First-principles data

formula	space group	system	functional	remark	result	expt.
rhombohedral boron carbide	-	v<sub>C</sub><sup>0</sup> (2-fold site), 30-atom cell, C-rich	r2SCAN	doubtful: it includes the strain energy of another functional's geometry	formation energy 0.26 eV	-
iron	Fm-3m, #225	H<sub>i</sub><sup>0</sup>, 27-atom cell	PBEsol	doubtful: the cell may not be fully relaxed	largest shift of a host atom 0.047 Å	-
W3Mo	Cmmm	(010) surface, 6.7 Å film	LDA	-	surface energy 3.62 J/m2	-
NiCoSi<sub>4</sub>	C2/m, #12	(100) surface plane, 18.5 Å film	PBEsol	-	surface energy 1.50 J/m2	-
Al<sub>2</sub>MnSc<sub>5</sub>C<sub>2</sub>	I4/mmm, #139	-	PBEsol	-	formation energy -0.49 eV/atom	-
ReMoS<sub>2</sub>Te<sub>2</sub>	Imm2, #44	(110) surface plane, 10.2 Å film	PBE	-	ionization energy 4.62 eV	-
indium monotelluride	P6<sub>3</sub>/mmc, #194	two-dimensional crystal, 1 layer	r²SCAN+rVV10	-	hole mass (harmonic mean over directions) 3.555 m_e	-
ordered W<sub>0.5</sub>Mo<sub>0.5</sub>STe	Cm, #8	two-dimensional crystal, 1 layer	r²SCAN+D3(BJ)	-	ionization energy 5.22 eV	-
GaIn<sub>2</sub>As<sub>3</sub>	Imm2, #44	(100) surface plane, 6.3 Å film	PET-MAD-S 1.6+D3(BJ) (machine-learned potential)	-	surface energy 0.76 J/m2	-
cubic strontium chloride	-	(111) surface plane, 12.0 Å film	PBEsol	-	surface energy 0.20 J/m2	-
ordered In<sub>0.5</sub>Ga<sub>0.5</sub>Se<sub>0.5</sub>Te<sub>0.5</sub>	R3m, #160	two-dimensional crystal, 1 layer	HSE06@PBE	doubtful	electron affinity 4.16 eV	-
Cu2O	Pn-3m	(111) surface, 9.8 Å film	PBEsol	-	ionization energy 4.86 eV	ionisation energy = 5.62 eV (cuprite, simple cubic, (111) face, 300 K, photoemission with 6 eV laser light)